Simulation summary

We ran r2SCAN+rVV10 on the (110) surface of VCr2Mn (F-43m) (10.0 Å film) (remark: doubtful: the run may have ended in a false, metastable or unconverged electronic or spin state) and found that its work function is 4.81 eV.
When monoclinic Sr₂NbN₃ (001) (C2/c) (film thickness 18.7 Å) is calculated with HSE06, the mean distance to the nearest neighbour is 2.124 Å, the distance between the film's outermost nuclei is 17.52 Å and the shortest distance between two atoms is 1.840 Å.
When monoclinic CdZn₂O₃ (010) (Cc) (film thickness 5.0 Å) is calculated with BEEF-vdW, the ionization potential is 5.60 eV.
We ran HSE06 on Ta substituting for Nb (next to 8 Mo and 6 Nb) in Nb4Mo5 (P-3m1) (1 in 16) and found that its substitution energy is -0.19 eV.
When the Cd_Sc defect (site 3 of 3) in trigonal Sc₅AlN₆ (P-3m1) (site fraction 1/20) is calculated with r2SCAN, the computed widest gap near the Fermi level is 0.806 eV and the computed gap between filled and empty levels is 0.000 eV.
When the Zn_Ag defect (site 1 of 3) in rhombohedral Ag₅Cu₂ (R-3m) (site fraction 1/20) is calculated with GAM (remark: doubtful), the substitution energy is -0.18 eV.
We ran MVS on tetragonal RhPdGa (I4mm) and found that its density of states within about 0.2 eV of the Fermi level is 0.493 states/eV per atom and its mean Fermi velocity is 5.964 10⁵ m/s.
We ran N12-SX on tetragonal Ga₂Te₅ (101) (I4/m) (film thickness 10.3 Å) and found that its computed band gap is 1.52 eV. In the lab, Ga2Te5 (I4/m) shows a smallest direct gap of 1.36 eV (film, optical absorption corrected for scattering).
When a sheet of ZrTiSe2Te2 (Pm) (1 layer) is calculated with rVV10 (remark: doubtful), the density of states within about 0.2 eV of the Fermi level is 0.310 states/eV per atom.
We ran MACE-MPA-0 (machine-learned potential) on Au2PdSn (I-4m2) and found that its bulk modulus is 109 GPa.
We ran r2SCAN+D3(BJ) on the V_S⁰ defect (next to 3 Hf) in trigonal HfPtS₄ (P-3m1) (24-atom simulation cell) and found that its mean outward shift of the defect site's first shell of neighbours is 0.054 Å and its largest shift of a host atom is 0.054 Å.
We ran HSE06 on the (110) surface of Mg3Gd (Fm-3m) (7.7 Å film) (remark: not the ground state) and found that its work function is 3.64 eV.
We ran PBEsol on Pt substituting for Si in Bi2Si3O9 (P63/m) (1 in 6) (remark: doubtful) and found that its computed widest gap near the Fermi level is 1.219 eV.
We ran HSEsol on the In_Y⁰ defect in tetragonal YCoIn₅ (P4/mmm) (28-atom simulation cell) and found that its density of states within about 0.4 eV of the Fermi level is 0.362 states/eV per atom.
When SmCu2Sn2 (P4/nmm) is calculated with PBEsol, the lattice constant a is 4.428 Å, the lattice constant c is 10.49 Å, the density is 8.317 g/cm³, the mean distance to the nearest neighbour is 2.713 Å and the shortest distance between two atoms is 2.503 Å. Measurements on it find a = 4.401, c = 10.095 Å (CaBe2Ge2 type).
We ran PBEsol on orthorhombic CsK₂Cl₃ (010) (Immm) (film thickness 9.8 Å) and found that its ionization potential is 5.99 eV.
When orthorhombic CaCr₂B₆ (Immm) is calculated with HSE06, the density of states within about 0.4 eV of the Fermi level is 0.310 states/eV per atom.
When Zn substituting for Al in Ti2WAl (P4/mmm) (1 in 8) is calculated with HSE06, the density of states within about 0.4 eV of the Fermi level is 0.453 states/eV per atom.
We ran PBEsol on the V_Sb⁰ defect in hexagonal Ti₄SiC₂Sb (P-6m2) (32-atom simulation cell) and found that its density of states within about 0.4 eV of the Fermi level is 0.518 states/eV per atom.
We ran rVV10 on the N_O defect (1-fold site) in monoclinic AgCrO₃F (C2/m) (site fraction 1/12) and found that its lattice constant a is 9.268 Å, its lattice constant b is 7.691 Å, its lattice constant c is 4.915 Å, its mean distance from the doped site to its nearest neighbour is 1.681 Å and its change in volume per atom is -0.021 %.
We ran BEEF-vdW on tetragonal Ti₂RuAu (110) (P4/mmm) (film thickness 10.7 Å) and found that its work function is 4.43 eV.
We ran HISS on the Se_O defect (next to 1 Ge) in hexagonal Bi₂Ge₃O₉ (P6₃/m) (site fraction 1/18) and found that its computed widest gap near the Fermi level is 4.551 eV and its computed gap between filled and empty levels is 4.551 eV.
We ran LDA on the Ru_In defect in thortveitite-type In₂Ge₂O₇ (C2/m) (site fraction 1/6) (remark: doubtful: it includes the strain energy of another functional's geometry) and found that its substitution energy is 3.11 eV.
We ran r2SCAN on tetragonal Na₂MgSnSe₄ (100) (I-4) (film thickness 10.3 Å) and found that its ionization potential is 6.15 eV.